Calculated properties

Compound  Symmetry  System  Theory  Remark  Result  experiment
rhombohedral Se  R-3, #148  -  HSE06+D3  doubtful: two programs disagree under rev-vdW-DF2  theoretical E_g (direct) 2.640 eV  Se (P3221): smallest direct gap = 1.95 eV (at an unstated temperature)
FeCo2Ga  P4/mmm, #123  -  HSE  -  theoretical band-gap energy 0.00 eV  FeCo2Ga (Fm-3m): band gap = 0 eV (metallic, no gap)
KTlI2  R-3m, #166  under 4 GPa  HSE  -  average volume per atom 37.3 Å³ per atom  -
K3NiO2  P4_2/mnm, #136  -1% isotropic strain within the (110) plane  r²SCAN  doubtful: the average over energy may be far from the value at the Fermi level itself, and can even change the other way  N(E) within ~0.4 eV of E_F 0.467 states/eV per atom  -
CrFe4Rh  F-43m, #216  +2.25% isotropic strain within the (001) plane  DFT-LDA  doubtful  average volume per atom 11.3 Å³ per atom  -
Mg2BeCd2HgS6  Pm, #6  -  GGA-PBEsol  -  average volume per atom 22.1 Å³ per atom  -
Ca6SnSiO2  P4/mmm, #123  -2.4% isotropic strain within the (110) plane  SevenNet-l3i5 (machine-learned potential)  -  strain-induced change in total energy 9.307 meV per atom; direction-averaged in-plane stress σ_ip (positive for tension) -3.006 GPa  -
MgCd3STe3  P3m1, #156  -  N12  -  average volume per atom 31.4 Å³ per atom  -
Pu2Co  P-62m, #189  +1.2% isotropic strain within the (0001) plane  GGA-PBEsol  -  magnetic moment per atom 3.47 μB/atom  -
Pb2TiSnO6  Fm-3m, #225  -  SevenNet-0 (machine-learned potential)  -  longitudinal wave speed c_L in a polycrystal 5.457 km/s; polycrystalline transverse sound velocity 2.786 km/s; Debye characteristic temperature from elastic data 392.6 K  -
Nb4Ni3Rh  Pmmm, #47  -  PET-OMat-S (machine-learned potential)  -  average volume per atom 14.8 Å³ per atom  -
DyPtSb  I-4m2  at 3 GPa  GGA-PBEsol  -  average volume per atom 22.7 Å³ per atom  -
MgNi2Si3  I4/mmm  -  r²SCAN  -  average volume per atom 14.2 Å³ per atom  -
Pd3Au8  C2/m, #12  -  EAM (force field)  -  bulk modulus B_0 173 GPa  -
CrAl4  I4/m, #87  -  DFT-LDA  -  N(E) within ~0.2 eV of E_F 0.529 states/eV per atom; spin polarisation near the Fermi level -8.80 %; max. atomic spin moment m_s 0.286 μB  -
RbCrTeO6  P312, #149  under 15 GPa  M06-2X  -  magnetic moment per atom 0.11 μB/atom  -
In3AlGa2P3Sb3  P31c, #159  -  GGA-PBEsol  -  average volume per atom 27.0 Å³ per atom  -
HgAlInS2Te2  C2  -  HSE06@PBE  -  theoretical band-gap energy 1.51 eV  -
Mg2C3  Pnnm  +2% biaxial strain in the (001) plane  r²SCAN  -  effective mass of electrons 0.46 mₑ  -
α-TiAu  -  +2% isotropic strain within the (001) plane  r²SCAN  -  average volume per atom 17.2 Å³ per atom  unstrained TiAu (Pm-3m): volume = 17.23 Å³/atom (diffraction)
MgCdHgTe3  C222_1, #20  -  SG4  -  theoretical band-gap energy 0.68 eV  -
post-aragonite CaCO3  Pmmn  at 6 GPa  HSE06+BSE  -  binding energy of the lowest Q = 0 exciton 1.735 eV; lowest dipole-allowed exciton energy 5.816 eV; real part of the complex refractive index at 589 nm with excitonic effects 1.862  CaCO3 (calcite) at ambient pressure: refractive index = 1.658 (at 589 nm, one index of a birefringent crystal)
CdZn5STe3Se2  Pm, #6  -  HSE  -  mass density 5.328 g/cm³; mean nearest-neighbour distance 2.513 Å; lattice parameter a 7.289 Å; b 4.194 Å; unit-cell parameter c 10.32 Å; β (conventional cell) 90.34 degrees  -
Nb7W5  Cmmm, #65  -  PET-OMat-S (machine-learned potential)  -  average volume per atom 17.3 Å³ per atom  -
Ni7Ge2Si2  P3m1, #156  -  GGA-PBEsol  -  N(E) within ~0.4 eV of E_F 0.516 states/eV per atom  -
PbGa2Te4  Cccm, #66  -  PET-OMat-S (machine-learned potential)  -  average volume per atom 33.3 Å³ per atom  -
Ag2SnSbSe4  P2/m, #10  lattice fixed to that of Ag2SnSbTe4  r²SCAN+rVV10  -  N(E) within ~0.2 eV of E_F 0.284 states/eV per atom  -
Si4CSn3  R3m, #160  under 1 GPa  MS1  -  N(E) within ~0.2 eV of E_F 0.099 states/eV per atom  -
Hf3In2  R-3m, #166  -  PET-OMat-S (machine-learned potential)  -  ΔH_f -0.09 eV/atom  -
HfZr3Co4Ni4In4  P-43m, #215  -  mBEEF  -  magnetic moment per atom 0.50 μB/atom  -
GeTiSe3  R-3, #148  under 4.5 GPa  DFT-LDA  -  N(E) within ~0.2 eV of E_F 0.531 states/eV per atom; max. atomic spin moment m_s 0.000 μB  -
BaCa2ZnSnSiO8  P3, #143  -  HSE06+BSE  -  real part of the complex refractive index at 589 nm with excitonic effects 2.006  -